1. N2S4O4 (P-1, #2), non-spin-polarized: r2SCAN+D4 volume per atom 14.7 Å³ per atom
2. Sr2FeReO6 (I4/m, #87): r²SCAN maximum local magnetic moment 3.73 μB, J_s 0.29 T, magnitude of the spin polarization at the Fermi level 100 %, energy gain of the FM state over the most stable alternative spin configuration 69 meV per magnetic atom; vs measured: saturation moment per atom = 0.323 μB (polycrystal, 4 K, extraction magnetometry at 30 T)
3. Cs2Mn2V2O9 (R-3m, #166): r2SCAN+U volume per atom 17.4 Å³ per atom
4. guanajuatite (Bi2Se3): r2SCAN+D4 formation energy per atom -0.43 eV per atom; vs measured: Bi2Se3 (R-3m): formation enthalpy = -0.2901 eV/atom